Simulation summary

* HgCu2GeS2Te2 (C2, #5): MACE-MPA-0 (machine-learned potential) formation energy from the elements -0.21 eV atom⁻¹
* Pt3Mo (I4/mmm, #139): DFT-LDA formation energy from the elements -0.31 eV atom⁻¹
* ordered AlP0.8As0.2 (I-4m2, #119): AM05 (remark: doubtful: it includes the strain energy of another functional's geometry) formation energy from the elements -0.51 eV atom⁻¹
* magnesium zirconium trioxide (MgZrO3) (R3c, #161): DFT-LDA formation energy from the elements -3.48 eV atom⁻¹
* ZnIn2S2Se2 (C2): hybrid DFT (HSE06) formation energy from the elements -0.75 eV atom⁻¹
* ordered W0.25Mo0.75N (Pmm2, #25): DFT-LDA (remark: doubtful: it includes the strain energy of another functional's geometry) formation energy from the elements -0.91 eV atom⁻¹
* AlIn3P3As (Amm2, #38): DFT (PBEsol) formation energy from the elements -0.28 eV atom⁻¹
* Ti3ZrN4O2 (Amm2, #38): DFT (PBEsol) (remark: doubtful: it relaxed to a cell whose proportions differ from the given one's by over 8%) formation energy from the elements -2.05 eV atom⁻¹
* Ga5NP3As (Imm2, #44): DFT (PBEsol) formation energy from the elements -0.29 eV atom⁻¹
* Ag2Sc3In (P4/mmm, #123): DFT-LDA formation energy from the elements -0.43 eV atom⁻¹
* NbHfP (P-62m, #189): DFT-LDA formation energy from the elements -1.01 eV atom⁻¹
* In3Ni2 (Immm): PET-OMat-S (machine-learned potential) formation energy from the elements 0.04 eV atom⁻¹; vs expt.: In3Ni2 (P-3m1): formation enthalpy = -103.6 kJ/mol (298.15 K, experimental value quoted from Schmid)
* In6N2AsPSb2 (Cm, #8): hybrid DFT (HSE06) formation energy from the elements 0.14 eV atom⁻¹
* Sc2SSe2 (R-3m, #166): rVV10 formation energy from the elements -1.77 eV atom⁻¹
* Bi2ZnTe (R3m, #160): SCAN+rVV10 formation energy from the elements -0.10 eV atom⁻¹
* gallium sesquiselenide (Ga2Se3) (Pnma, #62): rVV10 formation energy from the elements -0.45 eV atom⁻¹; vs expt.: Ga2Se3 (phase not stated): formation enthalpy = -406 kJ/mol (298 K, emf cell)